Calculated properties

Mo4S4SeTe3 in Pm, +1% biaxial strain in the (001) plane | PBE+D3(BJ) | theoretical VBM–CBM gap: 0.60 eV
hexagonal InN | HSE06+D3(BJ)-ATM | theoretical E_g (direct): 0.549 eV; vs experiment: band gap 0.7 eV (300 K, direct)
RhPtO4 in Pmmm | SevenNet-0 (machine-learned potential) | atomic volume: 11.2 Å3/atom
InSbSeTe2, sheet | TPSS | valence band maximum below the vacuum level: 5.07 eV
ordered Bi2Se1.5Te1.5, atomically thin sheet | HSE06 | theoretical E_g (direct): 1.755 eV
PdMoTe4 in P-3m1, at 0.5 GPa | LDA | theoretical VBM–CBM gap: 0.00 eV
CsLiSO in No. 156 | PBE | formation energy per atom: -0.95 eV/atom
TaSiCSn in No. 31 | r2SCAN | mean density of states in a window of roughly ±0.2 eV centred on E_F: 0.422 states/eV per atom
ordered Hf0.5Zr0.5O2 in No. 11, under uniaxial strain of +1% in the [100] direction | PBEsol | distance from hafnium to the furthest atom in its first coordination sphere: 2.059 Å | mean transverse normal strain: -0.108 %
Sc4AlN5 in R-3m, -2.4% biaxial strain in the (0001) plane | PBEsol | ε_zz (z normal to the (0001) plane): 1.023 %
CaLa2BiO6 in No. 148 | PBEsol | formation energy per atom: -2.64 eV/atom
Ge2Sc2S2Te3 in No. 8 | WC (remark: doubtful) | harmonic average of the effective mass of holes over crystal directions: 0.376 m₀
Ag3Pd3Sn2 in Pm | MACE-MPA-0 (machine-learned potential) (remark: doubtful: it relaxed to a cell whose proportions differ from the given one's by over 8%) | Hill-averaged shear modulus G_H: 17.10 GPa | aggregate Young's modulus Y (VRH): 48.41 GPa | polycrystalline Poisson's ratio ν (Hill average): 0.416 | polycrystalline P-wave velocity: 3.393 km s⁻¹ | isotropic aggregate V_S: 1.289 km s⁻¹ | elastic Debye temperature θ_D: 166.9 K
cubic GeSe | rev-vdW-DF2 (remark: doubtful: the gap is so narrow that the bands may be crossed or inverted) | theoretical E_g (direct): 0.081 eV; vs experiment: GeSe (Pnma): smallest direct gap 1.15 eV (single crystal, room-temperature absorption)
MnVP2 in P-3m1 | PBEsol | magnetization M: 0.30 Bohr magnetons per atom
Li3Hg in No. 221, in the Ag3Hg lattice | vdW-DF-cx | mean density of states in a window of roughly ±0.2 eV centred on E_F: 0.371 states/eV per atom | mean Fermi velocity ⟨v_F⟩: 8.205 10⁵ m/s